DFT results

At the vdW-DF-cx level, ZnPtO3 (R-3, rhombohedral) shows an energy of formation of -0.93 eV per atom.
According to GGA-PBE, ordered HoOBr0.5Cl0.5 (Pmma, orthorhombic) (remark: 4f moments left out) has a net moment of 0.00 μB per atom.
At the r2SCAN+U level, NiMn(AsO4)F (C2/c) shows a largest altermagnetic splitting of 0.20 eV, a mean altermagnetic splitting of 0.079 eV and a lead of the best altermagnetic order over the best other of 3.3 meV per magnetic atom.
At the r2SCAN meta-GGA level, Cs2NaGdP2 (Ibam, orthorhombic) shows a shear modulus of 11 GPa and a Young's modulus of 29 GPa.
At the r2SCAN meta-GGA level, Li3LuO3 (Pm-3m, cubic) shows a net moment of 0.00 μB per atom.
At the HSE06 hybrid DFT level, K2O (Imma, orthorhombic) shows a computed least direct gap of 1.20 eV, a density of 1.19 g/cm³ and an energy above competing phases of 147 meV/atom. Experiment gives K2O (fluorite, Fm-3m) a density of 2.33 g/cm³ (X-ray).
At the r2SCAN meta-GGA level, Li7Pt2As3 (P3m1, trigonal) shows a volume of 13.8 Å³ per atom.
At the r2SCAN meta-GGA level, Rb2PbCr2O8 (R-3m, rhombohedral) shows a volume of 16.1 Å³ per atom.
According to GGA-PBE, LuMnO3 (Pnma) has a largest atomic moment of 3.02 μB, a magnetisation of 0.00 T and a lead of parallel spins over the best other order of -41 meV per magnetic atom. Experimentally, it has an ordered moment of 3.37 μB (for Mn, 8 K, neutron powder diffraction).
According to r2SCAN+rVV10, TeI2 (P2_1/c, monoclinic) has a density of 5.34 g/cm³, an energy above competing phases of 44 meV/atom and a cohesive energy of 1.87 eV/atom.
At the r2SCAN meta-GGA level, Pt3Au (Pm-3m) shows a volume of 15.8 Å³ per atom.
According to r2SCAN+D4, As5N2S8Cl5 (P1, triclinic) has a density of 2.69 g/cm³.
According to r2SCAN+U, MnSnO4 (P2_1/c, monoclinic) has a volume of 10.7 Å³ per atom.
At the r2SCAN+U level, La2MgVO6 (P2_1/c, monoclinic) shows a largest atomic moment of 0.76 μB, a magnetisation of 0.00 T and a lead of parallel spins over the best other order of -30 meV per magnetic atom.
At the GGA-PBE level, Pa2Mo3Al (P6_3/mmc, hexagonal) shows a computed band gap of 0.00 eV.
At the r2SCAN meta-GGA level, Na3Pt10Si5 (R32) shows a volume of 16.9 Å³ per atom.
According to GGA-PBE, Sm2MgGa2 (P4/mbm, tetragonal) has an energy of formation of -0.53 eV per atom.
According to HSE06 hybrid DFT, CaAgAs (P-62m, hexagonal) has a computed band gap of 0.00 eV.
At the r2SCAN+rVV10 level, Cu3ZnS8 (R-3) shows a density of 4.36 g/cm³, an energy above competing phases of 41 meV/atom, a cohesive energy of 3.51 eV/atom and a states at Fermi level of 0.46 per eV per atom.
At the r2SCAN+rVV10 level, BeP2O6 (P6_1, hexagonal) shows a density of 1.88 g/cm³ and a cohesive energy of 5.61 eV/atom.
According to r2SCAN+rVV10, Na5Tl2Cl7 (Cmmm, orthorhombic) has a volume of 24.4 Å³ per atom.
At the r2SCAN meta-GGA level, BiPa4Te3 (Im-3m) (no spin) shows a shear modulus of 53.7 GPa and a Young's modulus of 137 GPa.
At the r2SCAN meta-GGA level, ThPa8Co6 (R-3, rhombohedral) shows a volume of 19.4 Å³ per atom.
At the HSE06 under pressure (with r2SCAN+rVV10's cells and pressures) level, Y6OsI10 (P-1, triclinic) shows a least direct HSE06 gap's slope with the logarithm of the volume of 1.06 eV.